## Zr2CrB2 (P4/mbm), substitutional vanadium on the zirconium site, 1/12 substitution
GGA-PBE results
remark: not the ground state
a: 6.162 Å
c-axis lattice parameter: 3.375 Å
average bond length at the dopant site (10 nearest neighbors): 2.526 Å
change in average atomic volume: -2.429 %

## (100)-oriented tetragonal LaOCl surface (P4/nmm), 4.1 Å thick
WC results
computed energy gap: 4.7 eV

## (010)-oriented HfTiN surface (Cmmm), 11.2 Å thick
rev-vdW-DF2 results
density of states within about 0.2 eV of the Fermi energy: 0.826 states/eV per atom

## WMoO6 (P4cc), N substituting for O (next to 1 W), 1 in 24
GGA-PBE results
remark: doubtful: it includes the strain energy of another functional's geometry
ΔE_sub: 4.6 eV

## SiSeS (Ima2)
PBE+D3(BJ) results
energy relative to the composition-weighted average of SiSe2 and SiS2 in their C2/c forms: 4.352 meV per atom

## Mn2PtNi9 (Cmmm)
GGA-PBEsol results
magnetic moment: 0.9 μB/atom

## hexagonal Na3Bi (P6_3/mmc)
r²SCAN results
a: 5.417 Å
c-axis lattice parameter: 9.620 Å
measured: a = 5.459, c = 9.674 Å (Na3As type)

## CeCu2SiGe (I4mm), Ni_Cu, 25% Ni substitution
GGA-PBEsol results
density of states within about 0.4 eV of the Fermi energy: 1.207 states/eV per atom

## (010)-oriented Ta4WTiC6 surface (C2/m), 9.4 Å thick
GGA-PBE results
work function φ: 3.9 eV

## (001)-oriented B1 CaSe surface, 17.9 Å thick
HSE06@PBE results
EA: 2.1 eV
measured: CaSe (Fm-3m): electron affinity = 2.32 eV (temperature dependence of conductivity and thermionic emission)

## (100)-oriented PdNiGe2 surface (Pmn2_1), 3.5 Å thick
r²SCAN results
work function φ: 5.0 eV

## B1 BaO
GGA-PBE results
a: 5.572 Å
measured: a = 5.54 Å (NaCl type)

## Pt3Pd2 (C2/m)
PET-OMAD-S (machine-learned potential) results
K0: 241 GPa

## (11-20)-oriented ZrTiN2 surface (P-6m2), 6.2 Å thick
GGA-PBEsol results
surface energy per unit area: 2.9 J/m2

## Ti2NbN3 (I4/mmm), V_Nb^0, 30-atom supercell, elemental reference states
SevenNet-l3i5 (machine-learned potential) results
E_form: 1.0 eV

## Ga2AlAs3 (Imm2), (100) surface, 10.2 Å film
vdW-DF-C09 results
remark: doubtful: it includes the strain energy of another functional's geometry
surface energy per unit area: 0.9 J/m2

## Ge2SiN4 (I-42d), Li_i^0, 28-atom supercell, elemental reference states
WC results
remark: doubtful: it includes the strain energy of another functional's geometry
E_form: 2.7 eV

## wurtzite-derived ZnSiN2
GLLB-SC results
computed min. direct gap: 5.474 eV

## Bi2O2S (I4/mmm), N_O, 1/10 substitution
GGA-PBEsol results
largest on-site spin moment: 0.186 μB

## Pb (Fm-3m)
GGA-PBE results
V/N: 32 Å³/atom
measured: volume = 30.32 Å³/atom (diffraction)

## MgZnO2 (Pmn2_1), +0.8% biaxial strain in the (001) plane (hexagonal {0001})
HSE results
computed largest eigenvalue gap in the neighborhood of the Fermi level: 3.458 eV
computed energy of the lowest unoccupied state relative to the highest occupied state: 3.458 eV
measured: MgZnO2 (alloy, P63mc): band gap = 4.5 eV (film)

## (010)-oriented HfPtSi2 surface (Pmc2_1), 20.4 Å thick
GGA-PBE results
density of states within about 0.2 eV of the Fermi energy: 0.536 states/eV per atom

## CuAlNCl (P3m1)
SevenNet-l3i5+D3(BJ) (machine-learned potential) results
K0: 128 GPa

## TiPdSi2 (P21/m)
LDA results
density of states within about 0.2 eV of the Fermi energy: 0.337 states/eV per atom